| Formula | Symmetry | System | Theory | Remark | Result | measured |
|---|---|---|---|---|---|---|
| PtNi3GeSi | P3m1 | - | PET-OMat-S (machine-learned potential) | - | formation energy -0.38 eV/atom | - |
| Sc₂GeSiO₇ | Cm, No. 8 | nitrogen substituting for oxygen (N_O) (site 3 of 5), 4.76% N doping | r²SCAN | - | lattice constant a 6.570 Å; lattice constant b 8.641 Å; lattice constant c 4.835 Å; mean distance from the doped site to its 2 nearest neighbours 1.728 Å; change in volume per atom 0.791 % | - |
| SnCaSr | Pnma, No. 62 | (010) slab, t_film = 5.1 Å | GGA-PBEsol | - | surface energy 0.64 J/m2 | - |
| Li8TiO6 | P63cm | neutral F interstitial, 30-atom cell | GGA-PBEsol | - | net spin moment of the cell 1 μB; largest spin moment on one atom 0.430 μB | - |
| Co₂LaGe | R3̄m, No. 166 | (112̄0) slab, t_film = 4.0 Å | r²SCAN | - | surface energy 1.44 J/m2 | - |
| Si₂CGe | R3m, No. 160 | - | SevenNet-l3i5 (machine-learned potential) | - | volume 15.1 Å³/atom | - |
| WGeSi | I4mm, No. 107 | (100) slab, t_film = 8.1 Å | GGA-PBE | doubtful: it includes the strain energy of another functional's geometry | surface energy 2.25 J/m2 | - |
| W₃Ge₂Si₄ | C2/m, No. 12 | - | DFT-LDA | - | density of states within about 0.2 eV of the Fermi level 0.121 states/eV per atom | - |
| Ti₃TaSi₄ | Pmmm, No. 47 | neutral vacancy on the silicon sublattice (V_Si) (site 2 of 2), supercell of 32 atoms | GGA-PBE | - | mean outward shift of the defect site's first shell of neighbours -0.034 Å; largest shift of a host atom 0.095 Å | - |
| 8H-ZnS | - | neutral vacancy on the zinc sublattice (V_Zn) (site 3 of 4), supercell of 48 atoms, under sulfur-rich conditions | GGA-PBEsol | - | formation energy 2.49 eV | - |
| InSc₂N₃ | P3̄m1, No. 164 | (101̄0) slab, t_film = 5.6 Å | HSE06+D3(BJ)-ATM | - | ionization potential 4.22 eV | - |
| Ga₂CS | R3m, No. 160 | neutral hydrogen interstitial (Hᵢ), supercell of 28 atoms | PBEsol+D3(BJ) | - | computed widest gap near the Fermi level 0.935 eV; computed gap between filled and empty levels 0.000 eV | - |
| marcasite FeTe2 | Pnnm | - | r²SCAN | - | lattice constant a 5.247 Å; lattice constant b 6.245 Å; lattice constant c 3.880 Å | a = 5.29, b = 6.27, c = 3.86 Å (on the paper's own axes) |
| GaNiMn | P6₃/mmc, No. 194 | copper substituting for manganese (Cu_Mn), sublattice concentration 1/12 | PET-OMat-S (machine-learned potential) | - | substitution energy 0.33 eV | - |
| Mo₂WTaSi₈ | Cmm2, No. 35 | (010) slab, t_film = 7.9 Å | GGA-PBEsol | - | density of states within about 0.2 eV of the Fermi level 0.456 states/eV per atom | - |
| ordered Si₀.₅Ge₀.₅ | Cm, No. 8 | neutral vacancy on the silicon sublattice (V_Si) (site 6 of 6), supercell of 36 atoms, under germanium-rich conditions | MACE-MPA-0 (machine-learned potential) | - | formation energy 2.11 eV | - |